CN₂Zr₃ [No. 164] by PET-MAD-S 1.6 (machine-learned potential) -> volume 12.5 Å³/atom
HfNbO₈TiV [No. 8] by SevenNet-l3i5 (machine-learned potential) -> volume 13.0 Å³/atom
PbSSe₂Sn₃Te [No. 47] by PBEsol -> volume 27.2 Å³/atom
La₃Rh₃SbSn₂ [No. 38] by PBE -> volume 23.6 Å³/atom
CdCsN₂Y [No. 115] by r²SCAN -> volume 24.8 Å³/atom
LiNaO₆TaV [No. 146] by LDA -> volume 10.2 Å³/atom
AlGaIn₂N₄ [No. 6] by PBE -> volume 13.5 Å³/atom
titania-B by Buckingham (force field) -> volume 11.9 Å³/atom; vs lab value: TiO2 (P42/mnm): volume 10.41 Å³/atom (diffraction)
GeHfO₆Si [No. 3] by MACE-MPA-0 (machine-learned potential) -> volume 18.3 Å³/atom
GaN₂Sc [No. 5] by PBE -> volume 10.7 Å³/atom
CaZn2AsSb [P3m1] by PBEsol -> volume 22.6 Å³/atom
InGa2ScN4 [P3m1] by PBEsol -> volume 13.1 Å³/atom
Fe₂NiPt [No. 47] by PBEsol -> volume 12.3 Å³/atom
Ba4H3FCl4 [I-42m] by PET-MAD-S 1.6 (machine-learned potential) -> volume 23.3 Å³/atom
MnP₂V [No. 31] by PBEsol -> volume 12.0 Å³/atom
N₂TaV [No. 174] by LDA -> volume 10.1 Å³/atom